Q: What does DFT (r2SCAN) give for HfRh (Pm-3m)?
A: The enthalpy of formation is -0.9 eV per atom.
As measured, it has a formation enthalpy of -191.6 kJ/mol (experimental value quoted from Topor and Kleppa).